Simulation summary

When LaZrC4 in C2/m is calculated with PBE, the computed band gap is 0.00 eV. When a nanosheet of Mo2SeS3 (uniaxial ε = -1.2% along the shortest lattice translation) is calculated with PBE, the mean electron effective mass is 0.53 electron masses. When barium manganite in No. 186 is calculated with MACE-MPA-0 (machine-learned potential), the volume is 14.6 Å³ per atom. When BaMnO3 (P63/mmc) is measured, the volume is 13.54 Å³/atom (diffraction). We ran BKS (force field) on alpha-quartz silica in No. 154 (biaxially strained by +2% in the (0001) plane) and found that its energy relative to the unstrained cell is 2.890 meV/atom and its mean in-plane stress, positive in tension is 1.766 GPa. We ran r2SCAN on SnGe2SiO8 in No. 12 and found that its lattice constant a is 8.782 Å, its lattice constant b is 5.852 Å, its lattice constant c is 4.470 Å, its density is 6.073 g/cm³, its mean distance to the nearest neighbour is 1.841 Å and its β of the conventional cell is 91.04 °. When FeMoGe in No. 189 is calculated with PBEsol (remark: not the ground state), the density of states within about 0.2 eV of the Fermi level is 0.959 states/eV per atom, the spin polarisation near the Fermi level is 3.60 % and the largest spin moment on one atom is 1.534 μB. We ran MACE-MPA-0 (machine-learned potential) on Ru6GeSi2 in P-62m and found that its formation energy is -0.16 eV per atom. We ran PBE on CdSr2TeO6 in No. 12 and found that its computed smallest direct gap is 1.975 eV. Experiment gives CdSr2TeO6 (P21/c) a band gap of 3.8 eV (powder, diffuse reflectance). We ran PBE on RbKSn2O3 in R-3m (+0.5% biaxial strain in the (0001) plane) and found that its lowest optical phonon at the zone centre (negative if imaginary) is -52.14 cm⁻¹. We ran LDA on Ga2PAs in No. 8 (biaxially strained by -1% in the (100) plane) and found that its hole mass (harmonic mean over directions) is 0.158 m_e, its energy relative to the unstrained cell is 2.409 meV/atom and its mean in-plane stress, positive in tension is -1.795 GPa. We ran rVV10 on Mo3WTe8 in No. 44 (remark: doubtful) and found that its mean electron effective mass is 0.54 electron masses. We ran MS2 on LuFe6Ge3Si3 in P-6m2 (+2.4% uniaxial strain along [0001]) and found that its density of states within about 0.4 eV of the Fermi level is 0.494 states/eV per atom, its spin polarisation near the Fermi level is -26.38 % and its largest spin moment on one atom is 1.491 μB. We ran revPBE on CdCrSTe in No. 156 and found that its computed band gap is 0.00 eV. When CdBaF4 in No. 123 is calculated with PBE+SOC, the computed band gap is 3.77 eV. When B2 CoFe is calculated with SCAN, the density of states within about 0.2 eV of the Fermi level is 0.387 states/eV per atom, the mean Fermi velocity is 6.143 10⁵ m/s, the spin polarisation near the Fermi level is -32.40 % and the largest spin moment on one atom is 2.960 μB. When it is measured, the ordered moment is 2.9 μB (for Fe, ordered alloy, neutron diffraction and magnetometer). When Ga6AsSb5 in No. 8 (+2.25% shear deformation between [001] and [010]) is calculated with r2SCAN, the energy relative to the unstrained cell is 1.153 meV/atom and the shear stress is 0.587 GPa. When Sn2LaKO6 in No. 123 (+2% equibiaxial strain in (110), other strain components zero) is calculated with r2SCAN+rVV10, the mean electron effective mass is 0.22 electron masses. We ran PBE on NbHf in No. 65 and found that its density is 11.30 g/cm³, its mean distance to the nearest neighbour is 2.948 Å, its lattice constant a is 3.407 Å, its lattice constant b is 4.865 Å, its lattice constant c is 4.813 Å and its shortest distance from Nb to another atom is 2.948 Å. We ran GFN1-xTB (tight binding) on Mo4S5Se3 in No. 156 (remark: doubtful: it relaxed to a cell whose proportions differ from the given one's by over 8%) and found that its volume is 18.7 Å³ per atom. When InSc2YN4 in No. 10 is calculated with PET-MAD-S 1.6+D3(BJ) (machine-learned potential) (remark: without LO-TO splitting), the highest zone-center phonon frequency is 628 cm⁻¹. When WPbS2Te2 in No. 156 is calculated with PBE, the density of states within about 0.2 eV of the Fermi level is 0.578 states/eV per atom. When Si2CGe in Pm (at 3 GPa) is calculated with SevenNet-0 (machine-learned potential) (remark: doubtful: it relaxed to a cell whose proportions differ from the given one's by over 8%), the volume is 15.0 Å³ per atom. When MoWGe2Si2 in No. 12 (biaxially strained by +1.5% in the (010) plane) is calculated with PBEsol, the volume is 14.4 Å³ per atom. When TiGeSiO6 in No. 3 (-1.2% uniaxial strain parallel to [001]) is calculated with r2SCAN, the lattice constant a is 5.273 Å, the lattice constant b is 5.967 Å, the lattice constant c is 5.357 Å, the density is 2.723 g/cm³, the mean distance to the nearest neighbour is 1.675 Å and the shortest distance from O to its first shell of neighbours is 1.613 Å. We ran PBE+D3(BJ) on niobium ditelluride in No. 194 and found that its resistivity times mean free path, ρλ (along c) is 42.10 10⁻¹⁶ Ω m². When Sc2H3P3O9 in No. 176 (biaxially strained by +2.4% in the (0001) plane) is calculated with PBE, the strain normal to the (0001) plane is -0.468 %. We ran r2SCAN on Cs6O2ICl in No. 187 and found that its formation energy is -1.54 eV per atom. When RuSr2O2S2 in No. 44 (+1.5% uniaxial strain parallel to [001]) is calculated with PBE, the longest distance from O to its first shell of neighbours is 2.013 Å and the mean transverse strain is -0.321 %. When Ti2HfBa3O9 in No. 123 (+2.25% shear deformation between [100] and [001]) is calculated with PBE+U, the energy relative to the unstrained cell is 2.396 meV/atom and the shear stress is 2.473 GPa. When NbTaO5 in No. 31 (-1% uniaxial strain parallel to [010]) is calculated with LDA, the energy relative to the unstrained cell is 1.866 meV/atom and the uniaxial stress, positive in tension is -4.192 GPa. When a nanosheet of SnZrSe3Te is calculated with PBE, the density of states within about 0.2 eV of the Fermi level is 0.171 states/eV per atom. When strontium cyanamide in No. 166 (cell parameters taken from CaCN2) is calculated with PBE (remark: without LO-TO splitting), the highest zone-center phonon frequency is 2139 cm⁻¹.